compound & symmetry & method & remark & result & experimental value \\
\hline
Ga3O4F & Pnnm, #58 & DFT-HSE06 & - & theoretical energy gap 4.8 eV & - \\
AlCr4B5 & Amm2, #38 & DFT-r2SCAN & - & max. atomic moment 1.51 μ_B; magnetization 0.00 T; Fermi-level spin polarization magnitude 0.00 %; energy gain of the FM state over the most stable alternative spin configuration -10 meV per magnetic atom & - \\
PtSiSb (010) & Pbca, #61 & DFT-r2SCAN & - & specific surface energy 1.3 J m⁻² & - \\
post-titanite CaGe2O5 & - & r2SCANh & - & V/N 11 Å³/atom & CaGe2O5 (P1): volume 11.28 Å³/atom (diffraction) \\
CuPS2 & C2/c, #15 & DFT-HSE06 & - & theoretical minimum direct energy gap 2.32 eV & - \\
SrSi4O9 & C2, #5 & DFT-r2SCAN & - & formation energy -3.1 eV per atom & - \\
ThSbSe & P4/nmm, #129 & DFT-r2SCAN & - & magnetic moment per atom 0.0 μB/atom & - \\
Al8HfC7 & R-3m, #166 & DFT-r2SCAN & - & magnetic moment per atom 0.0 μB/atom & - \\
Zr3C2As2 (0001) & R-3m, #166 & DFT-r2SCAN & - & work function 5.5 eV & - \\
MgSeO3·3H2O & P213, #198 & DFT-PBEsol & - & B_0 29 GPa & - \\
SnRbGeSiP3 & Pnma, #62 & DFT-HSE06 & - & theoretical energy gap 1.8 eV & - \\
InScCu2Ba3O5Te2 (041) & Cmcm, #63 & DFT-r2SCAN & may be polar & specific surface energy 0.8 J m⁻² & - \\